Calculated properties

* Mg2Zn2S2SeTe (space group Pm): vdW-DF3-opt1 volume per atom 24.0 Å³ per atom
* Ba2Cu2STeSe (space group Cm), +1% biaxial strain in the (001) plane: PET-MAD-S 1.6 (machine-learned potential) softest optical mode frequency at q = 0 (negative if unstable) 47.20 cm⁻¹
* dilithium oxide (space group P42/mnm), -3.6% biaxial strain in the (110) plane, other dimensions held: HSE06 computed band-gap energy 5.07 eV [measured: unstrained Li2O (Fm-3m): optical gap = 6.6 eV (optical absorption)]
* Cs2AgBr (space group R3m): revTPSS computed band-gap energy 1.63 eV
* HfMoSn (space group I4mm): PBEsol (remark: without LO-TO splitting) top zone-centre optical mode 200 cm⁻¹
* YRhCoP2 (space group I-4m2): HSE06 (remark: not the ground state) mean density of states in a window of roughly ±0.2 eV centred on E_F 0.202 states/eV per atom, near-E_F spin polarization 17.28 %, polycrystalline shear modulus in the Voigt-Reuss-Hill approximation 95.07 GPa, Hill Young's modulus E_H 236.7 GPa, stiffness matrix element C11 279.0 GPa, stiffness matrix element C12 74.78 GPa
* AgCuO2 (space group Pmmm): r²SCAN+rVV10 mean density of states in a window of roughly ±0.2 eV centred on E_F 0.493 states/eV per atom, mean carrier speed at the Fermi energy 3.095 10⁵ m/s
* CaZnRuSi2 (space group I-4m2): HSE06 bulk modulus K 112 GPa
* KTlS3 (space group Cmc21), +3.38% shear strain between [001] and [010]: PBEsol energy relative to the unstrained structure 0.804 meV/atom, shear stress component 0.300 GPa
* BaSb2Al2O7 (space group R32), +2.4% uniaxial strain along [11-20], other dimensions held: TPSSh computed minimum direct band gap 4.416 eV
* Y4Si3Ge (space group Cm): r²SCAN cell parameter a 8.577 Å, lattice constant b 7.736 Å, cell parameter along the c axis 5.716 Å, density 4.842 g/cm³, average nearest-neighbor distance 2.737 Å, angle between the a and c axes of the conventional cell 112.0 degrees
* SrCaIn4O8 (space group F-43m), on the lattice of SrCaSc4O8: r²SCAN0 computed band-gap energy 4.85 eV
* FeGaSi (space group F-43m): r²SCAN-L (remark: doubtful: a missing or small moment may come from starting with too little spin, or none) E_f 0.05 eV per atom
* Ca3BSbO3 (space group P63/mmc): LDA directionally averaged hole effective mass (harmonic mean) 0.591 m0
* Nb11Ru (space group Immm): HSE06 volume per atom 17.4 Å³ per atom
* pyrite-type SiN2, +1% uniaxial strain along [110]: HSE06 computed minimum direct band gap 7.234 eV
* Ra2ZrSnO6 (space group Fm-3m), +2% biaxial strain in the (001) plane, other dimensions held: PBEsol (remark: without LO-TO splitting) top zone-centre optical mode 687 cm⁻¹
* AgCuSb (space group F-43m), -4.5% biaxial strain in the (001) plane, other dimensions held: HSE06 (remark: without LO-TO splitting) top zone-centre optical mode 214 cm⁻¹
* Ga2BiAs (space group R3m): rSCAN computed band-gap energy 0.00 eV
* WPd3 (space group I4/mmm), on the lattice of NbPd3: r²SCAN (remark: without LO-TO splitting) top zone-centre optical mode 209 cm⁻¹
* Si2SO3 (space group C2): r²SCAN computed band-gap energy 5.38 eV
* Hf2PdN (space group P63/mmc): PET-MAD-S 1.6 (machine-learned potential) volume per atom 15.2 Å³ per atom
* Sr4SSe3 (space group P4/mmm): HSE06 softest optical mode frequency at q = 0 (negative if unstable) 51.84 cm⁻¹
* Mg4RhAg (space group P4/mmm), at 4.5 GPa: PBEsol (remark: without LO-TO splitting) top zone-centre optical mode 360 cm⁻¹
* Ge2C3 (space group R3m): r²SCAN softest optical mode frequency at q = 0 (negative if unstable) 105.0 cm⁻¹
* LuAlBr2Cl4 (space group P1): PET-OMat-S+D3(BJ) (machine-learned potential) bulk modulus K 17 GPa
* Sr2CaMgZn2N4 (space group Amm2): LC-ωPBE computed band-gap energy 6.04 eV
* TiSnO (space group P3m1), on the lattice of HfSnO: r²SCAN+rVV10 mean density of states in a window of roughly ±0.2 eV centred on E_F 0.753 states/eV per atom, mean carrier speed at the Fermi energy 2.990 10⁵ m/s
* Ca2RhAl3 (space group R-3m): PBEsol stiffness matrix element C33 157.7 GPa, stiffness matrix element C44 54.51 GPa, ħω_p (directional average) 4.462 eV, in-plane Drude plasma frequency 4.402 eV, intraband plasma energy for polarisation parallel to the c axis 4.579 eV, orientation-averaged ρλ product 14.76 10⁻¹⁶ Ω m²
* Cd3Se2Te (space group P3m1): PBE0 softest optical mode frequency at q = 0 (negative if unstable) 20.47 cm⁻¹
* IrInO4 (space group I41md): rMS-RPBEl mean density of states in a window of roughly ±0.4 eV centred on E_F 0.556 states/eV per atom
* In4P3As (space group P3m1): vdW-DF3-opt2 volume per atom 26.6 Å³ per atom